Computed values

We ran MACE-MPA-0 (machine-learned potential) on wurtzite GaN and found that its formation enthalpy is -0.54 eV atom⁻¹. In the lab, it shows a formation enthalpy of -130 kJ/mol (a quantity whose measured values have been debated).

We ran r2SCAN+D3(BJ) on AlN (F-43m) (+3.38% shear strain between [110] and [001]) and found that its calculated E_g^dir is 4.776 eV. Experiment gives AlN (F-43m) a smallest direct gap of 5.93 eV (film, spectroscopic ellipsometry).

We ran N12-SX on Zn2SnGe2O8 (C2/m) (remark: doubtful: it includes the strain energy of another functional's geometry) and found that its enthalpy of mixing ΔH_mix from the C2/m end members Zn2Ge3O8 and Zn2Sn3O8 is 30.23 meV per atom.

When tetragonal MoAu2Ag (#123) is calculated with r2SCAN, the V/N is 16.7 Å^3/atom.

We ran LAK on cubic BaSr3Pd (#221) (remark: doubtful: it includes the strain energy of another functional's geometry) and found that its formation enthalpy is -0.27 eV atom⁻¹.

We ran r2SCAN on orthorhombic ScAl2N3 (#36) and found that its formation enthalpy is -1.68 eV atom⁻¹.

We ran PET-MAD-S 1.6 (machine-learned potential) on tetragonal TaVPd2 (#99) and found that its softest optical mode frequency at q = 0 (negative if unstable) is 128.7 cm⁻¹.

When rhombohedral ZrS2 (#166) (at 1.5 GPa) is calculated with HSE06+D3(BJ), the calculated band-gap energy is 0.99 eV. In experiments on ZrS2 (phase not stated) at ambient pressure, the band gap is 1.7 eV (bulk).

When tetragonal Nb7Mo (#123) is calculated with MS-B86bl, the V/N is 17.5 Å^3/atom.

We ran PET-OMat-S (machine-learned potential) on tetragonal GdTeSe2O (#129) (sheared by +1.2% between the [100] and [001] axes) and found that its softest optical mode frequency at q = 0 (negative if unstable) is 32.80 cm⁻¹.

We ran r2SCAN on CsBrCl (C2/m) and found that its V/N is 41.9 Å^3/atom.

We ran WC on cubic Al3Y (#221) (constrained to the Mg3Y lattice) and found that its softest optical mode frequency at q = 0 (negative if unstable) is 65.57 cm⁻¹.